First-principles data

Formula, Space group, Functional, Remark, Volume per atom [Å^3/atom], expt.
monoclinic ordered Ge0.125Si0.875, Pm, DFT (PBE), -, 20.9, -
orthorhombic MgGeN2, Pna21, DFT (PBEsol), -, 11.8, -
manganochromite (Cr2MnO4), -, PET-OMat-S (machine-learned potential), not the ground state, 11.4, volume 10.72 Å³/atom (diffraction)
hcp Mg, P63/mmc, DFT (PBEsol), -, 22.5, volume 23.79 Å³/atom (diffraction)
triclinic Zn2Cd3In3, P1, PET-OMat-S (machine-learned potential), -, 23.2, -
monoclinic MgZn2Si2GeP6, Cm, DFT (r2SCAN), -, 20.1, -
In2PO5, P-1, DFT (LDA), -, 12.1, volume 12.28 Å³/atom (diffraction)
monoclinic LuNbO4, P21, DFT (PBE), -, 12.0, -
ferroelectric orthorhombic ZrO2, -, rigid-ion Morse (force field), -, 11.4, volume 11.28 Å³/atom (diffraction)
orthorhombic Li6Cl4IBr, Cmmm, PBEsol+D3(BJ), -, 17.8, -
tetragonal ordered SrZr0.5Ti0.5O3, I4/m, MACE-MPA-0 (machine-learned potential), -, 13.3, -
CuAu-ordered In0.5Ga0.5P, -, PBE+D3(BJ), -, 23.2, -